## In6Te3Se2S (Cm), sheet, 2 layers
HSE06 hybrid DFT results
computed VBM–CBM gap: 1.5 eV

## Ga3AlO6 (R3)
DFT-LDA results
computed VBM–CBM gap: 3.6 eV
lab value: Al0.5Ga1.5O3 (alloy, monoclinic beta, C2/m): band gap 5.15 eV (film, XPS energy loss onset)

## CrSb$_2$ (010) surface (Pnnm), thickness t = 6.9 Å
DFT (PBE) results
remark: not the ground state
computed VBM–CBM gap: 0.0 eV
lab value: bulk CrSb2 (marcasite, Pnnm): band gap 0.07 eV

## ordered KTa$_{0.5}$Nb$_{0.5}$O$_3$ (Imm2)
PBE0@PBE results
computed VBM–CBM gap: 4.7 eV
lab value: KTa0.5Nb0.5O3 (alloy): band gap 3.6 eV

## ordered Si$_{0.5}$Ge$_{0.5}$ (100) surface (Pmma), H-terminated 11.9 Å slab
revPBE results
computed VBM–CBM gap: 1.1 eV
lab value: Si0.5Ge0.5 (alloy, amorphous): optical gap 1.43 eV (film, hydrogenated a-Si,Ge:H, about 50 at.% Ge, magnetron sputtered, Tauc plot)

## ordered Zr$_{0.5}$Ti$_{0.5}$O$_2$ (I4$_1$/a)
PBE0 results
computed VBM–CBM gap: 5.6 eV
lab value: Zr0.5Ti0.5O2 (alloy, Pbcn): band gap 3.65 eV (diffuse reflectance at room temperature)

## NiCdSn$_2$ (10$\bar{1}$0) surface (P$\bar{3}$m1), thickness t = 14.6 Å
DFT (PBEsol) results
computed VBM–CBM gap: 0.0 eV

## wurtzite AlAs (11$\bar{2}$0) surface, thickness t = 6.0 Å
PBE0@PBE results
computed VBM–CBM gap: 2.3 eV
lab value: bulk AlAs (F-43m): band gap 2.15 eV (300 K)

## ordered Mg$_{0.25}$Cd$_{0.75}$O (Pm)
DFT (PBEsol) results
computed VBM–CBM gap: 0.3 eV

## monoclinic GaTe (C2/m), sheet, 1 layer
HSE06@PBE results
computed VBM–CBM gap: 1.8 eV
lab value: GaTe (C2/m): band gap 1.67 eV (nanostructure, 4 layers, room-temperature photoluminescence peak)

## ordered TaAs$_{0.5}$P$_{0.5}$, thin (11$\bar{2}$0)-oriented layer, approx. thickness 10 Å, Si instead of the outermost As
vdW-DF-cx results
computed VBM–CBM gap: 0.0 eV

## beta-GaS
HSE06@PBE results
computed VBM–CBM gap: 2.3 eV
lab value: band gap 2.59 eV (hexagonal, indirect)

## α-cristobalite-like CO2 (P41212), (001) surface, 9.9 Å film
BLYP results
computed VBM–CBM gap: 5.6 eV

## YNbO4 (P2/c), (001) surface, 5.3 Å film
DFT (PBE) results
computed VBM–CBM gap: 4.1 eV
lab value: bulk YNbO4 (C2/c): band gap 4.1 eV (powder, absorption edge and luminescence excitation)

## NbSeTe (P6$_3$mc), two-dimensional structure, thickness 1 layer
PBE+rVV10L results
computed VBM–CBM gap: 0.0 eV

## K$_4$HfCS$_6$ (010) surface (Imm2), thickness t = 5.7 Å
DFT (PBEsol) results
computed VBM–CBM gap: 1.9 eV